Calculated properties

formula  space group  system  measured  method  remark  result
CrTiVN3  P3m1  -  -  PET-OMat-S (machine-learned potential)  -  G_Hill 131.4 GPa; polycrystalline Young's modulus (Hill) 335.1 GPa; second-order elastic constant C11 422.1 GPa; second-order elastic constant C12 166.9 GPa; second-order elastic constant C13 174.2 GPa; second-order elastic constant C33 361.1 GPa
K8SeO3  Pm-3m  -  -  MACE-MPA-0+D3(BJ) (machine-learned potential)  -  compression modulus 27 GPa
Mn2TeSe  P3m1  -  -  MACE-MPA-0 (machine-learned potential)  -  lowest ω_opt(Γ) (< 0 if imaginary) 29.22 1/cm
tiemannite (HgSe)  -  -  highest zone-centre phonon 132 cm⁻¹ (far-infrared reflectivity)  r2SCAN meta-GGA  without LO-TO splitting  highest optical phonon frequency at Γ 115 1/cm
Fe2CoNi  P2/m  -  -  DFT (PBEsol)  -  net magnetic moment μ 1.86 Bohr magnetons per atom
Ni4PtGe3  Pm  same cell size and shape as Ni4SiGe3  -  DFT (PBE)  -  calculated energy gap 0.00 eV
double perovskite Ba2CoWO6  -  -  ordered moment 2 μB (cubic double perovskite, rock-salt ordered, powder, for Co, 2 K, neutron diffraction)  LAK  -  DOS within ~0.2 eV of EF 0.486 states/eV per atom; spin polarization ratio near the Fermi energy -100 %; maximum spin magnetic moment on a single atom 2.733 Bohr magnetons
ZnCdGa4O8  F-43m  (001) biaxial strain, ε = -3%  -  DFT (PBEsol)  -  mass per unit volume 6.454 g/cc; average distance from each atom to its closest neighbor 1.981 Å; shortest center-to-vertex distance in the Zn coordination polyhedron 2.001 Å; first-shell Zn bond distance (max.) 2.001 Å; out-of-plane strain normal to (001) 4.013 %
Mo2S3Se  P3m1  -  Mo2S3Se (alloy, P63/mmc): optical gap 1.79 eV (1 layer, photoluminescence)  HSE06@PBE  -  calculated energy gap 1.18 eV
CdSbGaS4  I-4  -  -  PET-OMAD-S (machine-learned potential)  -  formation energy from the elements -0.38 eV/atom
GaAl2BN4  P-6m2  at 4 GPa  -  PBE+D3(BJ)  -  a-axis length 3.039 Å; c 10.92 Å; mass per unit volume 3.620 g/cc; average distance from each atom to its closest neighbor 1.755 Å; shortest center-to-vertex distance in the Al coordination polyhedron 1.755 Å; first-shell Al bond distance (max.) 1.755 Å
Sn4SSe3  Pmm2  -  -  r2SCAN meta-GGA  doubtful: it includes the strain energy of another functional's geometry  formation energy from the elements -0.43 eV/atom